Computed values

Q: What does DFT-r2SCAN give for CsOCN (Ima2)?
A: The maximum zone-center phonon frequency without the nonanalytic correction is 2199 cm^-1, the position of the strongest Raman peak between 120 and 400 cm⁻¹ is 143 cm^-1, the dS/dΩ of the strongest Raman line within 120–400 cm⁻¹ is 73.6 10⁻⁹ per cm and steradian, the total Raman scattering efficiency in the 120–400 cm⁻¹ range (excluding LO modes) is 78.4 10⁻⁹ per cm and steradian and the fraction of the full spectrum's integrated Raman intensity due to the strongest line from 120 to 400 cm⁻¹ is 17 %.

As measured, Na2C2O4 (P21/c) has a highest zone-centre phonon of 1643 cm⁻¹ (Raman microprobe).
Task: estimate the DFT-r2SCAN result for sodium oxalate (Na2C2O4) (Fddd).
Answer: maximum zone-center phonon frequency without the nonanalytic correction 1634 cm^-1, position of the strongest Raman peak between 120 and 400 cm⁻¹ 147 cm^-1, dS/dΩ of the strongest Raman line within 120–400 cm⁻¹ 24.9 10⁻⁹ per cm and steradian, total Raman scattering efficiency in the 120–400 cm⁻¹ range (excluding LO modes) 66.0 10⁻⁹ per cm and steradian and fraction of the full spectrum's integrated Raman intensity due to the strongest line from 120 to 400 cm⁻¹ 17 %

Task: estimate the r2SCAN+U result for RaNiO3 (P63/mmc).
Answer: maximum zone-center phonon frequency without the nonanalytic correction 635 cm^-1, absolute Raman efficiency of the dominant line at wavenumbers greater than 50 cm⁻¹ 1656.0 10⁻⁹ per cm and steradian, combined scattering efficiency of all Raman peaks above 50 cm⁻¹ (longitudinal optical phonons omitted) 3377.9 10⁻⁹ per cm and steradian and integrated intensity of the dominant Raman line normalised to the sum over all lines above 50 cm⁻¹ (LO lines excluded) 49 %

Task: estimate the DFT-r2SCAN result for double perovskite Ba2ScNbO6.
Answer: maximum zone-center phonon frequency without the nonanalytic correction 794 cm^-1, dS/dΩ of the strongest Raman line within 120–400 cm⁻¹ 0.0 10⁻⁹ per cm and steradian and total Raman scattering efficiency in the 120–400 cm⁻¹ range (excluding LO modes) 0.0 10⁻⁹ per cm and steradian

Task: estimate the DFT-r2SCAN result for Rb3KPd2O4 (Pmm2).
Answer: maximum zone-center phonon frequency without the nonanalytic correction 524 cm^-1, fraction of the total IR intensity in the strongest line 35 %, IR intensity of the strongest mode 1400 km/mol per formula unit and total integrated infrared absorption intensity per unit volume 22.73 km/mol per Å³

Q: What does r2SCAN+rVV10 give for mercuric iodate (Hg(IO3)2) (P3)?
A: The maximum zone-center phonon frequency without the nonanalytic correction is 770 cm^-1, the position of the strongest Raman peak between 700 and 1400 cm⁻¹ is 736 cm^-1, the dS/dΩ of the strongest Raman line within 700–1400 cm⁻¹ is 1300.0 10⁻⁹ per cm and steradian, the total Raman scattering efficiency in the 700–1400 cm⁻¹ range (excluding LO modes) is 1575.0 10⁻⁹ per cm and steradian and the fraction of the full spectrum's integrated Raman intensity due to the strongest line from 700 to 1400 cm⁻¹ is 28 %.

Q: What does r2SCAN+rVV10 give for ScGeS3 (P-31m)?
A: The maximum zone-center phonon frequency without the nonanalytic correction is 390 cm^-1, the wavenumber of the most intense Raman band is 310 cm^-1, the absolute Raman efficiency of the dominant line at wavenumbers greater than 50 cm⁻¹ is 4100.4 10⁻⁹ per cm and steradian, the combined scattering efficiency of all Raman peaks above 50 cm⁻¹ (longitudinal optical phonons omitted) is 9252.3 10⁻⁹ per cm and steradian and the integrated intensity of the dominant Raman line normalised to the sum over all lines above 50 cm⁻¹ (LO lines excluded) is 44 %.

Task: estimate the r2SCAN+rVV10 result for CsSrI3 (Cmcm).
Answer: maximum zone-center phonon frequency without the nonanalytic correction 137 cm^-1, wavenumber of the most intense Raman band 87 cm^-1, absolute Raman efficiency of the dominant line at wavenumbers greater than 50 cm⁻¹ 40.0 10⁻⁹ per cm and steradian, combined scattering efficiency of all Raman peaks above 50 cm⁻¹ (longitudinal optical phonons omitted) 62.8 10⁻⁹ per cm and steradian and integrated intensity of the dominant Raman line normalised to the sum over all lines above 50 cm⁻¹ (LO lines excluded) 64 %

Q: What does DFT-r2SCAN give for NaBaPtH3 (P63/mmc)?
A: The maximum zone-center phonon frequency without the nonanalytic correction is 1759 cm^-1.

Q: What does DFT-r2SCAN give for YHf2H6 (I4/mmm)?
A: The maximum zone-center phonon frequency without the nonanalytic correction is 1320 cm^-1, the minimum optical vibrational frequency is 90 cm^-1 and the ν(H) for oscillation in unison with its own images is 1172 cm^-1.

Q: What does DFT-r2SCAN give for sodium antimonite (NaSbO2) (Cc)?
A: The maximum zone-center phonon frequency without the nonanalytic correction is 697 cm^-1, the wavenumber of the most intense Raman band is 482 cm^-1, the absolute Raman efficiency of the dominant line at wavenumbers greater than 50 cm⁻¹ is 104.3 10⁻⁹ per cm and steradian, the combined scattering efficiency of all Raman peaks above 50 cm⁻¹ (longitudinal optical phonons omitted) is 523.2 10⁻⁹ per cm and steradian and the integrated intensity of the dominant Raman line normalised to the sum over all lines above 50 cm⁻¹ (LO lines excluded) is 20 %.

Q: What does DFT-r2SCAN give for CsTaO3 (Fd-3m)?
A: The maximum zone-center phonon frequency without the nonanalytic correction is 826 cm^-1, the dS/dΩ of the strongest Raman line within 120–400 cm⁻¹ is 78.9 10⁻⁹ per cm and steradian, the total Raman scattering efficiency in the 120–400 cm⁻¹ range (excluding LO modes) is 154.5 10⁻⁹ per cm and steradian and the fraction of the full spectrum's integrated Raman intensity due to the strongest line from 120 to 400 cm⁻¹ is 29 %.

Q: What does DFT-r2SCAN give for LiCo2P2 (I4/mmm)?
A: The maximum zone-center phonon frequency without the nonanalytic correction is 501 cm^-1, the minimum optical vibrational frequency is 214 cm^-1 and the root mean square phonon frequency ω_rms is 302 cm^-1.

Task: estimate the r2SCAN+rVV10 result for KAu2Bi (Cmcm).
Answer: maximum zone-center phonon frequency without the nonanalytic correction 154 cm^-1, minimum optical vibrational frequency 3 cm^-1 and ν(K) for oscillation in unison with its own images 101 cm^-1

Measurements on LaB6 (Pm-3m) find a highest zone-centre phonon of 1262 cm⁻¹ (single crystal, A1g mode, highest of the Raman-active modes, Raman scattering).
Task: estimate the DFT-r2SCAN result for lanthanum hexaboride (LaB6) (Pm-3m).
Answer: maximum zone-center phonon frequency without the nonanalytic correction 1256 cm^-1, minimum optical vibrational frequency 191 cm^-1 and root mean square phonon frequency ω_rms 680 cm^-1

Task: estimate the DFT-r2SCAN result for YAlC (Cmcm).
Answer: maximum zone-center phonon frequency without the nonanalytic correction 779 cm^-1, minimum optical vibrational frequency 100 cm^-1 and root mean square phonon frequency ω_rms 328 cm^-1

Task: estimate the r2SCAN+D4 result for AgBiSBr2 (Cmcm).
Answer: maximum zone-center phonon frequency without the nonanalytic correction 278 cm^-1, wavenumber of the most intense Raman band 269 cm^-1 and area fraction of the strongest peak in the Raman spectrum 35 %

Q: What does r2SCAN+rVV10 give for BaPb3Cl8 (I4/mmm)?
A: The maximum zone-center phonon frequency without the nonanalytic correction is 210 cm^-1, the position of the strongest Raman peak between 120 and 400 cm⁻¹ is 182 cm^-1, the dS/dΩ of the strongest Raman line within 120–400 cm⁻¹ is 391.7 10⁻⁹ per cm and steradian, the total Raman scattering efficiency in the 120–400 cm⁻¹ range (excluding LO modes) is 619.3 10⁻⁹ per cm and steradian and the fraction of the full spectrum's integrated Raman intensity due to the strongest line from 120 to 400 cm⁻¹ is 57 %.

Task: estimate the DFT-r2SCAN result for BaOI (R-3m).
Answer: maximum zone-center phonon frequency without the nonanalytic correction 445 cm^-1, position of the strongest Raman peak between 120 and 400 cm⁻¹ 244 cm^-1, dS/dΩ of the strongest Raman line within 120–400 cm⁻¹ 302.4 10⁻⁹ per cm and steradian, total Raman scattering efficiency in the 120–400 cm⁻¹ range (excluding LO modes) 302.4 10⁻⁹ per cm and steradian and fraction of the full spectrum's integrated Raman intensity due to the strongest line from 120 to 400 cm⁻¹ 48 %

Task: estimate the DFT-r2SCAN result for Rb2SrP2O7 (C2/c).
Answer: maximum zone-center phonon frequency without the nonanalytic correction 1138 cm^-1, dS/dΩ of the strongest Raman line within 120–400 cm⁻¹ 6.6 10⁻⁹ per cm and steradian, total Raman scattering efficiency in the 120–400 cm⁻¹ range (excluding LO modes) 17.1 10⁻⁹ per cm and steradian and fraction of the full spectrum's integrated Raman intensity due to the strongest line from 120 to 400 cm⁻¹ 6 %

Task: estimate the DFT-r2SCAN result for vanadium diphosphide (VP2) (C2/m).
Answer: maximum zone-center phonon frequency without the nonanalytic correction 446 cm^-1, minimum optical vibrational frequency 224 cm^-1 and root mean square phonon frequency ω_rms 304 cm^-1

Task: estimate the DFT-r2SCAN result for RaGaGeH (P3m1).
Answer: maximum zone-center phonon frequency without the nonanalytic correction 1235 cm^-1, fraction of the total IR intensity in the strongest line 49 %, IR intensity of the strongest mode 4355 km/mol per formula unit and total integrated infrared absorption intensity per unit volume 97.97 km/mol per Å³

Q: What does DFT-r2SCAN give for LiSc3C4 (Immm)?
A: The maximum zone-center phonon frequency without the nonanalytic correction is 1237 cm^-1, the minimum optical vibrational frequency is 213 cm^-1 and the root mean square phonon frequency ω_rms is 495 cm^-1.

Q: What does DFT-r2SCAN give for Li2AgF3 (P-3m1)?
A: The maximum zone-center phonon frequency without the nonanalytic correction is 588 cm^-1, the position of the strongest Raman peak between 120 and 400 cm⁻¹ is 331 cm^-1, the dS/dΩ of the strongest Raman line within 120–400 cm⁻¹ is 139.2 10⁻⁹ per cm and steradian, the total Raman scattering efficiency in the 120–400 cm⁻¹ range (excluding LO modes) is 139.4 10⁻⁹ per cm and steradian and the fraction of the full spectrum's integrated Raman intensity due to the strongest line from 120 to 400 cm⁻¹ is 77 %.